{"compound": "VCr5", "space_group": "Cmmm", "system": "(100) surface, 12.0 Å film", "method": "DFT (r2SCAN)", "calculated Eg [eV]": 0.00}
{"compound": "Li2O (lithia)", "space_group": "P4_2/mnm, tetragonal", "system": "(001) facet, 4.6 Å film", "method": "hybrid DFT (HSE06)", "calculated Eg [eV]": 3.90, "expt.": "bulk Li2O (Fm-3m): band gap 8.0 eV (single crystal)"}
{"compound": "Y4Ga2O", "space_group": "P2_1/m, monoclinic", "method": "GAM", "calculated Eg [eV]": 0.00}
{"compound": "CaSb (11-20) surface", "space_group": "R3m, rhombohedral", "system": "4.8 Å film", "method": "HISS", "calculated Eg [eV]": 1.11}
{"compound": "RhAl3 (0001) surface", "space_group": "P6_3/mmc, hexagonal", "system": "7.7 Å film", "method": "DFT (r2SCAN)", "calculated Eg [eV]": 0.00}
{"compound": "Mg2VI6", "space_group": "P-31m, trigonal", "method": "HSE12", "calculated Eg [eV]": 4.44}
{"compound": "Al2PAs", "space_group": "I-42d, tetragonal", "method": "HLE16", "calculated Eg [eV]": 2.71}
{"compound": "Ca5Ag (101) surface", "space_group": "P4/mmm, tetragonal", "system": "11.0 Å film", "method": "hybrid DFT (HSE06)", "calculated Eg [eV]": 0.00}
{"compound": "Fr2NiCl6 (110) surface", "space_group": "Fm-3m, cubic", "system": "14.5 Å film", "method": "HISS+SOC", "calculated Eg [eV]": 2.48}
{"compound": "Ag2SiTe3", "space_group": "Imm2, orthorhombic", "method": "DFT (LDA)", "calculated Eg [eV]": 0.00}
{"compound": "ZnIn2S4 (ZIS)", "space_group": "R3m, rhombohedral", "method": "HSE12", "calculated Eg [eV]": 1.40, "expt.": "ZnIn2S4 (hexagonal, P63mc): band gap 2.4 eV (powder, UV-vis diffuse reflectance)"}
{"compound": "Y3LuAs2SbBi", "space_group": "Pm", "method": "DFT (r2SCAN)", "calculated Eg [eV]": 0.00}
{"compound": "Sr3Rh4Zn2", "system": "(001) thin film, about 8 Å thick (on the ordered crystal's own axes)", "method": "DFT (r2SCAN)", "calculated Eg [eV]": 0.00}
{"compound": "CaCoSb2 (100) surface", "space_group": "P4/nmm, tetragonal", "system": "8.5 Å film", "method": "hybrid DFT (HSE06)", "calculated Eg [eV]": 0.00}
{"compound": "Ir3Rh", "system": "(111) film, about 9 Å thick, with Co for the outermost Rh", "method": "DFT (r2SCAN)", "calculated Eg [eV]": 0.00}
{"compound": "Cd2P3I (010) surface", "space_group": "C2/c, monoclinic", "system": "4.6 Å film", "method": "hybrid DFT (HSE06)", "calculated Eg [eV]": 0.91, "expt.": "bulk Cd2P3I (C2/c): band gap 1.74 eV (powder)"}
{"compound": "GaAl3P3As", "system": "(11-20) thin film, about 10 Å thick (on the ordered crystal's own axes)", "method": "hybrid DFT (HSE06)", "calculated Eg [eV]": 2.33}
{"compound": "YTiPd6", "space_group": "Pmm2", "method": "HSE12s", "calculated Eg [eV]": 0.00}
{"compound": "BaLaBi (100) surface", "space_group": "I4/mmm, tetragonal", "system": "4.9 Å film", "method": "DFT (r2SCAN)", "calculated Eg [eV]": 0.00}
{"compound": "Nb4ZnSi", "space_group": "P4/mcc, tetragonal", "method": "HSE12", "calculated Eg [eV]": 0.00}
{"compound": "Ba3Zr2PbO9", "space_group": "P-3m1, trigonal", "method": "DD-r²SCANH", "calculated Eg [eV]": 5.18}
{"compound": "Zr8Rh", "space_group": "I4/mmm", "method": "HSE12s", "calculated Eg [eV]": 0.00}
{"compound": "CrCo4 (110) surface", "space_group": "I4/m, tetragonal", "system": "11.6 Å film", "method": "DFT (PBEsol)", "remark": "doubtful", "calculated Eg [eV]": 0.00}
{"compound": "Sr8Te3Se3", "space_group": "C2/m, monoclinic", "method": "hybrid DFT (HSE06)", "calculated Eg [eV]": 0.00}